Simulation summary

PtS (P4_2/m, tetragonal) (+2% (100) biaxial strain) was studied in GGA-PBEsol, where its V/N equals 17.1 Å³/atom. In the lab, unstrained PtS (P42/mmc) shows a volume of 18.36 Å³/atom (diffraction).
Mn2CrTiS6 (R3, rhombohedral) was studied in SevenNet-0 (machine-learned potential) (remark: not the ground state), where its elastic modulus C11 equals 69.14 GPa, its elastic modulus C12 equals 81.06 GPa, its elastic modulus C13 equals 58.62 GPa, its elastic modulus C33 equals 126.1 GPa and its elastic modulus C44 equals 40.93 GPa.